- ordered PbZr0.5Hf0.5O3 (space group P4mm): PBE (remark: without LO-TO splitting) highest Γ-point phonon frequency 719 cm^-1
- wurtzite cadmium telluride (space group P63mc), uniaxially strained by +1.5% along [1-100]: r2SCAN (remark: without LO-TO splitting) highest Γ-point phonon frequency 142 cm^-1; vs experiment: unstrained CdTe (F-43m): highest zone-centre phonon = 141 cm⁻¹ (Raman scattering)
- tetragonal molybdenum disilicide: revPBE density of states at the Fermi energy 0.083 states/eV per atom, ΔE (vs. P6222 phase) -26.57 meV/atom
- HfWN2 (space group P4/mmm), at the lattice parameters of HfNbN2: PBE average nearest-neighbor distance ⟨dNN⟩ 2.238 Å, avg. NN distance at the W site (6 neighbors) 2.239 Å
- La3Ru4Fe4B6 (space group Fmm2), shear strain of +4.5% between the [010] and [100] directions: PBEsol average nearest-neighbor distance ⟨dNN⟩ 2.221 Å, min. Ru–1NN distance 2.158 Å, maximum distance from Ru to its first-shell neighbors 2.261 Å
- PbRu2SnO6 (space group P4/mmm): r2SCAN (remark: doubtful) net spin moment 0.38 μB per atom
- SnMgO2 (space group P4mm): LDA (remark: without LO-TO splitting) highest Γ-point phonon frequency 610 cm^-1
- CdZn3Te4 (space group P3m1): PBE calculated direct band gap 0.767 eV
- ReSeTe, sheet: LDA vacuum work function 3.90 eV
- Li7VO6 (space group R3): PBEsol crystal density 2.718 g/cc, average nearest-neighbor distance ⟨dNN⟩ 1.886 Å, unit cell dimension a 5.455 Å, unit cell dimension c 13.91 Å, avg. NN distance at the V site (6 neighbors) 1.908 Å
- ordered ZnTe0.5Se0.5 (space group P-4m2), +1% biaxial (100) strain at constant perpendicular cell length: WC calculated Eg 0.63 eV; vs experiment: unstrained ZnTe0.5Se0.5 (alloy, F-43m): band gap = 2.12 eV
- ordered Ba0.5Ca0.5ZrO3 (space group Amm2): PBEsol calculated Eg 3.38 eV